{"compound": "NiAuSnSb", "space_group": "P3m1", "system": "(11-20) surface, 8.2 Å film", "method": "optB86b-vdW", "remark": "doubtful: it includes the strain energy of another functional's geometry", "surface energy [J/m2]": 1.0}
{"compound": "(111)-oriented Rb2ReCl6 surface", "space_group": "Fm-3m, cubic", "system": "t_film = 5.7 Å", "method": "HSEsol", "remark": "not the ground state", "largest spin moment on one atom [μB]": 2.108}
{"compound": "Mg2ZnO3", "space_group": "Cmmm, orthorhombic", "system": "gold substitutional on magnesium (site 1 of 3), site fraction 1/16", "method": "DFT-HSE06", "computed widest gap near the Fermi level [eV]": 2.354, "computed gap between filled and empty levels [eV]": 2.354, "net spin moment of the cell [μB]": 1, "largest spin moment on one atom [μB]": 0.540}
{"compound": "FrNa2AsS4", "space_group": "I-42m, tetragonal", "method": "r²SCANh", "computed widest gap near the Fermi level [eV]": 3.186, "computed gap between filled and empty levels [eV]": 3.186}
{"compound": "(110)-oriented W4B3 surface", "space_group": "C2/m, monoclinic", "system": "t_film = 11.8 Å", "method": "WC", "density of states within about 0.2 eV of the Fermi level [states/eV per atom]": 0.482}
{"compound": "(101)-oriented scheelite-type YVO4 surface", "space_group": "I4_1/a, tetragonal", "system": "t_film = 4.6 Å", "method": "DFT-PBEsol", "surface energy [J/m2]": 0.7}
{"compound": "(001)-oriented β-KBH4 surface", "system": "t_film = 16.3 Å", "method": "HISS", "computed smallest direct gap [eV]": 7.517}
{"compound": "Pd6SiSb2", "space_group": "P-62m", "method": "DFT-PBEsol", "remark": "without LO-TO splitting", "highest zone-center phonon frequency [cm-1]": 345}
{"compound": "Li2Ga2SeS3", "space_group": "C2, monoclinic", "method": "DFT-r2SCAN", "onset of strong absorption (10 per μm) [eV]": 3.955, "reflectance at 589 nm [%]": 16.75, "refractive index at 589 nm": 2.386, "extinction coefficient at 589 nm": 0.000, "refractive index at 193 nm": 2.434, "extinction coefficient at 193 nm": 1.578}
{"compound": "(100)-oriented BaCaTe4 surface", "space_group": "P4/nbm, tetragonal", "system": "t_film = 6.9 Å", "method": "GW (G0W0@PBEsol)", "computed band gap [eV]": 2.8}
{"compound": "FeNi2", "space_group": "P-62m, hexagonal", "method": "PET-OMat-S (machine-learned potential)", "shear modulus (Hill average) [GPa]": 71.76, "Young's modulus (Hill average) [GPa]": 191.2, "elastic constant C11 [GPa]": 332.7, "elastic constant C12 [GPa]": 149.6, "elastic constant C13 [GPa]": 98.81, "elastic constant C33 [GPa]": 347.1}
{"compound": "Sn2Si2CGe3", "space_group": "Cmm2, orthorhombic", "system": "phosphorus substitutional on carbon (next to 4 Sn), 16.7% P doping", "method": "optB88-vdW", "density of states within about 0.4 eV of the Fermi level [states/eV per atom]": 0.093}
{"compound": "Cd3HgS2SeTe", "space_group": "Amm2, orthorhombic", "method": "PET-OMat-S (machine-learned potential)", "shear modulus (Hill average) [GPa]": 13.60, "Young's modulus (Hill average) [GPa]": 36.95, "highest zone-centre vibration of the computed cell [cm⁻¹]": 241.4, "energy of mixing from Cd4S2SeTe and Hg4S2SeTe in the Amm2 structure [meV/atom]": 9.003, "Poisson's ratio (Hill average)": 0.359, "longitudinal speed of sound in a polycrystal [km/s]": 3.306}
{"compound": "MgAg2SiTe2S2", "space_group": "C2, monoclinic", "method": "optB88-vdW", "formation energy [eV/atom]": -0.5}
{"compound": "InAl3AsSb3", "space_group": "Cm", "system": "(010) surface, 10.8 Å film", "method": "r²SCAN+SOC", "remark": "doubtful: it includes the strain energy of another functional's geometry", "surface energy [J/m2]": 0.6}
{"compound": "Nb5W2Mo5", "space_group": "C2/m, monoclinic", "system": "neutral niobium vacancy (next to 6 Mo, 6 Nb and 2 W), relative to the pure elements, supercell of 36 atoms", "method": "DFT-PBEsol", "formation energy [eV]": 4.1}
{"compound": "Ag2Te2Se", "space_group": "C2/m", "system": "(010) surface, 8.2 Å film", "method": "DFT-HSE06", "density of states within about 0.2 eV of the Fermi level [states/eV per atom]": 0.297}
{"compound": "Cs2SeS2", "space_group": "Cmc2_1, orthorhombic", "method": "DFT-HSE06", "formation energy [eV/atom]": -0.9}
{"compound": "Ti2Si5C7", "space_group": "R3m", "system": "N substituting for C (site 6 of 7), 14.3% N", "method": "DFT-HSE06", "remark": "doubtful: the run may have ended in a false, metastable or unconverged electronic or spin state", "computed widest gap near the Fermi level [eV]": 0.754, "net spin moment of the cell [μB]": 0.125, "largest spin moment on one atom [μB]": 0.126}
{"compound": "Ag3AuS2", "space_group": "Ibam, orthorhombic", "method": "r²SCAN+D3(BJ)-ATM", "remark": "doubtful: it relaxed to a cell whose proportions differ from the given one's by over 8%", "volume [Å³/atom]": 19, "observed": "Ag3AuS2 (P4132): volume = 19.13 Å³/atom (diffraction)"}
{"compound": "Ge5S2SeTe2", "space_group": "P1, triclinic", "method": "MS1", "computed gap between filled and empty levels [eV]": 0.000}
{"compound": "Mo3S3Se2Te", "space_group": "P3m1, trigonal", "system": "phosphorus substitutional on tellurium, site fraction 1/4", "method": "r²SCAN+D3(BJ)-ATM", "substitution energy [eV]": 0.0}
{"compound": "(101)-oriented Ca4SnP surface", "space_group": "P4/mmm, tetragonal", "system": "t_film = 8.2 Å", "method": "DFT-HSE06", "density of states within about 0.2 eV of the Fermi level [states/eV per atom]": 0.295}
{"compound": "hexagonal delafossite ScCuO2", "system": "vanadium substitutional on copper, 25% V doping", "method": "DFT-PBEsol", "remark": "doubtful: the moment doesn't fit the electron count, so bands are partly filled on this k-mesh", "net spin moment of the cell [μB]": 2.12, "largest spin moment on one atom [μB]": 1.400}
{"compound": "(100)-oriented ZrV2B2 surface", "space_group": "I4/mmm, tetragonal", "system": "t_film = 6.8 Å", "method": "mBEEF", "density of states within about 0.2 eV of the Fermi level [states/eV per atom]": 0.828}
{"compound": "CuAl2-type Fe2B", "system": "silver substitutional on iron, site fraction 1/16", "method": "HISS", "density of states within about 0.4 eV of the Fermi level [states/eV per atom]": 0.243, "spin polarisation near the Fermi level [%]": -2.22, "net spin moment of the cell [μB]": 39.29, "largest spin moment on one atom [μB]": 3.001}
{"compound": "Ta2MoN3", "space_group": "P-6m2, hexagonal", "system": "neutral nitrogen vacancy (next to 6 Ta), calculated in a cell of 24 atoms", "method": "DFT (LDA)", "density of states within about 0.4 eV of the Fermi level [states/eV per atom]": 0.378}
{"compound": "(001)-oriented Rb surface", "space_group": "I4/mmm, tetragonal", "system": "t_film = 21.3 Å", "method": "DFT-HSE06", "work function [eV]": 2.1, "observed": "Rb (bcc, Im-3m): work function = 2.2 eV"}
{"compound": "HfTaNb2S8", "system": "two-dimensional (2D) nanosheet", "method": "rMS-RPBEl", "density of states within about 0.4 eV of the Fermi level [states/eV per atom]": 0.367}
{"compound": "TaMo3S4Se4", "space_group": "Pm", "system": "sheet, 1 layer", "method": "HSE06+D3(BJ)", "remark": "doubtful: it includes the strain energy of another functional's geometry", "formation energy [eV/atom]": -0.8}
{"compound": "BaSr3Sn2O8", "space_group": "Amm2, orthorhombic", "method": "DFT-HSE06", "computed band gap [eV]": 4.5}
{"compound": "PdAg8", "space_group": "I4/mmm, tetragonal", "method": "DFT-r2SCAN", "density of states within about 0.4 eV of the Fermi level [states/eV per atom]": 0.246}